DFT results

Crystal & Symmetry & experiment & Functional & Cell volume per atom [Å3/atom] \\
\hline
monoclinic Cu$_{2}$SbTe$_{3}$ & Cc & - & DFT (r2SCAN) & 28.8 \\
hexagonal Y$_{2}$Zn$_{6}$Ge$_{3}$ & P$\bar{6}$2m & - & DFT (r2SCAN) & 17.8 \\
trigonal TaCrGaC & P$\bar{3}$m1 & - & PET-OMat-S (machine-learned potential) & 13.0 \\
monoclinic CuCoS$_{2}$ & P2$_{1}$/m & - & DFT (LDA) & 15.1 \\
K2TlCl3 & Immm & - & r2SCAN+D3(BJ)-ATM & 31.3 \\
monoclinic InGa$_{3}$Al$_{3}$N$_{7}$ & Cm & - & PET-OMAD-S (machine-learned potential) & 11.5 \\
Ga8AsP3Sb4 & C2/m & - & MACE-MPA-0 (machine-learned potential) & 20.6 \\
RbGeO6I & P312 & - & DFT (r2SCAN) & 15.7 \\
orthorhombic lanthanum indate & Imma & LaInO3 (Pnma): volume 13.97 Å³/atom (295 K, diffraction) & DFT (r2SCAN) & 14.2 \\
trigonal MnNiS$_{2}$O$_{8}$ & P$\bar{3}$m1 & - & PET-OMat-S (machine-learned potential) & 11.9 \\
monoclinic Na$_{5}$HCl$_{3}$F & Cm & - & SevenNet-0+D3(BJ) (machine-learned potential) & 18.6 \\
hexagonal Laves phase HfFe$_{2}$ & - & - & DFT (PBEsol) & 13.5 \\
CaC12 & P6/mmm & - & vdW-DF-C09 & 9.3 \\
monoclinic ordered MgSi$_{0.5}$Ge$_{0.5}$PAs & C2 & - & DFT (PBEsol) & 22.6 \\
cubic Pd$_{2}$Ni$_{6}$N & Fm$\bar{3}$m & - & DFT (r2SCAN) & 11.0 \\
VNbO4 & Pmma & - & PET-OMat-S (machine-learned potential) & 19.1 \\